First-principles data

* rhombohedral MnGeO3 (space group R3c, no. 161): PBEsol+U (remark: not the ground state) magnetic moment per atom 1.00 μ_B/atom
* EuPdPtAs2 (space group P4/nmm), -3% biaxial strain in the (001) plane: PBE magnetic moment per atom 1.36 μ_B/atom
* cubic Mn3O4 (space group F-43m, no. 216): PBE magnetic moment per atom 1.14 μ_B/atom [observed: Mn3O4 (spinel, I41/amd): saturation moment per atom = 0.2643 μB (single crystal, magnetometry)]
* ErS (space group P63/mmc): PBEsol magnetic moment per atom 1.09 μ_B/atom
* Fe2CoNi (space group P4/mmm), +1% biaxial strain in the (001) plane, other dimensions held: PBEsol magnetic moment per atom 2.02 μ_B/atom
* ErZnPb (space group F-43m): LAK (remark: not the ground state) magnetic moment per atom 0.91 μ_B/atom
* rhombohedral BaTi2HfO6 (space group R32, no. 155): vdW-DF-cx magnetic moment per atom 0.16 μ_B/atom
* monoclinic CrMn2Se3 (space group C2/m, no. 12): r2SCAN magnetic moment per atom 0.17 μ_B/atom
* beta-FePO4: r2SCAN (remark: not the ground state) magnetic moment per atom 0.83 μ_B/atom
* rhombohedral Co3Cu3Sn2 (space group R-3m, no. 166): PBE magnetic moment per atom 0.39 μ_B/atom
* MnCdTe2 (space group R3m), spins alternating (10-11) planes: PBEsol0 magnetic moment per atom 0.00 μ_B/atom
* hexagonal MnZn3 (space group P6_3/mmc, no. 194): PBEsol magnetic moment per atom 0.73 μ_B/atom
* tetragonal Ca3IrNiO7 (space group I4mm, no. 107): r2SCAN magnetic moment per atom 0.15 μ_B/atom
* tetragonal Nb3CrCN2 (space group I4mm, no. 107), external pressure of 6 GPa: AM05 magnetic moment per atom 0.26 μ_B/atom
* SnReS3Se (space group P3m1): PBE magnetic moment per atom 0.14 μ_B/atom
* rhombohedral MnCoS2 (space group R-3m, no. 166), uniaxial ε_[0001] = +2%, ε⊥ = 0: TPSS magnetic moment per atom 1.42 μ_B/atom
* tetragonal Ba2RuNbO6 (space group P4/mmm, no. 123): HSE03 magnetic moment per atom 0.11 μ_B/atom
* cubic ZnNi2O4 (space group Fd-3m, no. 227), FM: revPBE magnetic moment per atom 0.29 μ_B/atom
* cubic Mo3Cr2FeB (space group Fd-3m, no. 227): PBE magnetic moment per atom 0.30 μ_B/atom
* CuRu (space group Pm-3m), on the lattice of TiRu: PBEsol magnetic moment per atom 0.00 μ_B/atom
* SrCaCr4O8 (space group Immm): r2SCAN magnetic moment per atom 0.86 μ_B/atom
* monoclinic NaV2S4 (space group P2/m, no. 10), constrained to the NaCr2S4 lattice: HSE06 magnetic moment per atom 0.43 μ_B/atom
* cubic NbMn2Al (space group Fm-3m, no. 225), constrained to the NbRu2Al lattice: AM05 magnetic moment per atom 0.50 μ_B/atom
* tetragonal CrN (space group I4/mmm, no. 139): LDA magnetic moment per atom 0.00 μ_B/atom
* La2FeVS6 (space group Fm-3m): PBEsol magnetic moment per atom 0.36 μ_B/atom
* monoclinic VCoP2S6 (space group C2, no. 5): PBE magnetic moment per atom 0.00 μ_B/atom
* orthorhombic SrCoGa (space group Pbcm, no. 57): PBE magnetic moment per atom 0.03 μ_B/atom
* μ-Ta7Fe6, ε_biax = +1.6% in the (0001) plane, all other strains zero: PBEsol magnetic moment per atom 0.50 μ_B/atom
* hexagonal Nb3Co3Ge2Si (space group P-62m, no. 189), ε_biax = -3% in the (10-10) plane: LDA magnetic moment per atom 0.00 μ_B/atom
* CuRh2O4 (space group Fd-3m): PBE magnetic moment per atom 0.11 μ_B/atom
* half-Heusler MnPdSb: r2SCAN magnetic moment per atom 1.41 μ_B/atom [observed: saturation moment per atom = 1.32 μB (C1b)]
* hexagonal Tl2VCS (space group P-6m2, no. 187), FM: PBE (remark: doubtful) magnetic moment per atom 0.16 μ_B/atom